Computed values

| compound | symmetry | case | functional | remark | result | experiment |
|---|---|---|---|---|---|---|
| ordered Ta0.5Nb0.5W0.5Mo0.5 | I4/mmm | -1% biaxial strain parallel to (001) | HSE06 | - | volume 16.4 Å³/atom | - |
| Rb2H2Te | C2/c | - | SevenNet-l3i5+D3(BJ) (machine-learned potential) | - | formation energy -0.57 eV/atom | - |
| CoZrMg | Cmcm | P = 3 GPa | r2SCAN | - | lattice constant a 3.131 Å; lattice constant b 17.02 Å; lattice constant c 3.987 Å; density 5.453 g/cm³; mean distance to the nearest neighbour 2.573 Å; shortest distance from Mg to its first shell of neighbours 2.569 Å | - |
| Ge2PtSe3S3 | Cm | - | rVV10 | doubtful: the gap is so narrow that the bands may be inverted | mean electron effective mass 0.40 m_e | - |
| Sc2TeS | R3m | +1% biaxial strain in the (11-20) plane | HSE06 | doubtful: the average over energy may be far from the value at the Fermi level itself, and can even change the other way | density of states within about 0.2 eV of the Fermi level 0.157 states/eV per atom | - |
| BeS | P42/mnm | - | PET-OMAD-S (machine-learned potential) | - | formation energy -1.06 eV/atom | BeS (F-43m): formation enthalpy = -233 kJ/mol (298 K, thermochemical tables) |
| SrIr5 | P6/mmm | - | LDA | without LO-TO splitting | highest zone-center phonon frequency 197 cm-1 | - |
| GaB2 | P6/mmm | - | PET-MAD-S 1.6 (machine-learned potential) | - | highest zone-centre vibration of the computed cell 854.9 cm⁻¹ | - |
| ordered NbS0.75Se1.25 | P3m1 | -1.2% strain applied along the [1-100] axis | LDA | - | density of states within about 0.4 eV of the Fermi level 0.740 states/eV per atom | - |
| In5GaN6 | P3m1 | - | PBEsol | - | formation energy -0.06 eV/atom | - |
| Ga2Al3PBi4 | R3m | - | LDA | - | volume 28.9 Å³/atom | - |
| β-cristobalite SiO2 | I-42d | +1.6% biaxial strain in the (001) plane | LDA | - | energy relative to the unstrained cell 0.773 meV/atom; mean in-plane stress, positive in tension 0.577 GPa | - |
| BaNa2S2 | I4/mmm | - | PET-OMat-S (machine-learned potential) | - | formation energy -1.35 eV/atom | - |
| CoMoN2 | P63/mmc | on the lattice of CdMoN2 | HSE06 | - | largest spin moment on one atom 2.683 μB | - |
| AlCuCo2 | Fmmm | - | PBEsol | doubtful: it relaxed to a cell whose proportions differ from the given one's by over 8% | density of states within about 0.4 eV of the Fermi level 1.246 states/eV per atom; spin polarisation near the Fermi level -66.75 %; largest spin moment on one atom 1.025 μB | - |
| NbZrC | P-62m | - | rev-vdW-DF2 | doubtful: it includes the strain energy of another functional's geometry | formation energy -0.15 eV/atom | - |
| CaSrPBr | R3m | - | r2SCAN | without LO-TO splitting | highest zone-center phonon frequency 256 cm-1 | - |
| AlCu3 | I4/mmm | - | PBEsol | - | phonon-limited resistivity at 300 K 4.5 μΩ cm | - |
| Sc2SbSe | P4/mmm | - | PBEsol | - | resistivity times mean free path, ρλ (mean over directions) 16.55 10⁻¹⁶ Ω m²; resistivity times mean free path, ρλ (in the basal plane) 16.86 10⁻¹⁶ Ω m²; resistivity times mean free path, ρλ (along c) 15.97 10⁻¹⁶ Ω m²; Poisson's ratio (Hill average) 0.258; longitudinal speed of sound in a polycrystal 5.068 km/s; transverse speed of sound in a polycrystal 2.893 km/s | - |
| CaTaIr2Al | I-4m2 | - | r2SCAN | - | resistivity times mean free path, ρλ (along c) 12.79 10⁻¹⁶ Ω m² | - |
| Ru2ZrSc | P4/mmm | - | PBEsol | - | bulk modulus 178 GPa | - |
| Sn7C | Cm | - | HSE06 | - | calculated band gap 0.00 eV | - |
| GaAgCuBO4 | I-4 | - | r2SCAN | - | density 6.305 g/cm³; mean distance to the nearest neighbour 1.723 Å; lattice constant a 4.769 Å; lattice constant c 7.317 Å; mean distance from Ag to its 4 nearest neighbours 2.358 Å; mean distance from Cu to its 4 nearest neighbours 2.145 Å | - |
| SnInF5 | Immm | +0.75% biaxial strain parallel to (001) | PBEsol | - | energy relative to the unstrained cell 0.684 meV/atom; mean in-plane stress, positive in tension 0.701 GPa | - |
| SnCu2Pd2 | I4mm | in the unit cell of Au2Cu2Sn | LDA | - | density of states within about 0.2 eV of the Fermi level 0.400 states/eV per atom | - |
| AlTiSr2O6 | Fm-3m | in the unit cell of Sr2ZrAlO6 | rMS-RPBEl | - | density of states within about 0.2 eV of the Fermi level 0.471 states/eV per atom | - |
| HfSeH2 | I4mm | - | r2SCAN | - | hole mass (harmonic mean over directions) 0.283 m_e | - |
| Mn2N | P63/mmc | P = 6 GPa | r2SCAN | - | lowest optical phonon at the zone centre (negative if imaginary) 170.8 cm⁻¹ | - |
| AgAl7 | Fmmm | - | r2SCAN | - | electron-phonon coupling constant λ 0.465; electrons' mean free path at 300 K 14.15 nm | - |
| RhRu2YB2 | Cmmm | - | PBEsol | - | lowest optical phonon at the zone centre (negative if imaginary) 75.16 cm⁻¹; electron-phonon coupling constant λ 0.596; electrons' mean free path at 300 K 3.721 nm | - |
| Hf2FeLiO6 | R3 | - | HSE06 | doubtful: the result may have an error that comes from the set-up or the analysis | mean distance from the Hf site to its first shell of neighbours 2.066 Å | - |
| CaSr2BN3 | P4/mmm | - | HSE06 | - | calculated band gap 1.72 eV | - |